Task: estimate the LDA result for a 2D slab of WSSe in R3m, no. 160 (2-layer stack) (remark: doubtful).
Answer: electron affinity 4.49 eV

Task: estimate the GGA-PBEsol result for Li₃AlGa₂O₆ (1 0 0) in C2/m, no. 12 (film 12.6 angstroms in thickness).
Answer: electron affinity 5.16 eV

Task: estimate the revPBE result for Mg₂CdO₃ (1 0 0) in C2/m, no. 12 (film 6.6 angstroms in thickness).
Answer: electron affinity 2.61 eV

Task: estimate the HSE06@PBE result for a sheet of InGaSe2 in R3m (1 layer) (remark: doubtful).
Answer: electron affinity 4.15 eV

When KCl (Fm-3m) is measured, the electron affinity is 0.6 eV (published photoelectric threshold minus luminescence-excitation gap).
Task: estimate the rSCAN result for the (1 1 0) facet of sylvite (KCl) (film 8.8 angstroms in thickness).
Answer: electron affinity 1.06 eV

Q: What does PBE+D4 give for the (11-20) surface of MgCdSSe in R3m (6.2 Å film)?
A: The electron affinity is 3.70 eV.

Task: estimate the HSE06@PBE result for Al₂PSb (112̄0) in P3m1, no. 156 (film 10.2 angstroms in thickness).
Answer: electron affinity 3.76 eV

Task: estimate the PBE0 result for the (110) surface of xenotime YPO4 in I41/amd (7.3 Å film).
Answer: electron affinity 1.82 eV

Q: What does r²SCAN+D3(BJ)-ATM give for a 2D slab of YLuCl₆ in C2, no. 5 (1 layer thick)?
A: The electron affinity is 3.05 eV.

Task: estimate the PBE+D3(BJ) result for a 2D slab of BiSbS₃ in C2/m, no. 12 (2-layer stack).
Answer: electron affinity 4.92 eV

Experiment gives TiO2 (rutile, P42/mnm) an electron affinity of 4 eV.
Q: What does GGA-PBEsol give for the (001) surface of TiO2 in Pnma (9.0 Å film)?
A: The electron affinity is 4.00 eV.

Q: What does PBE0@PBE give for BaSeS (0 1 0) in Cc, no. 9 (film 4.9 angstroms in thickness)?
A: The electron affinity is 2.82 eV.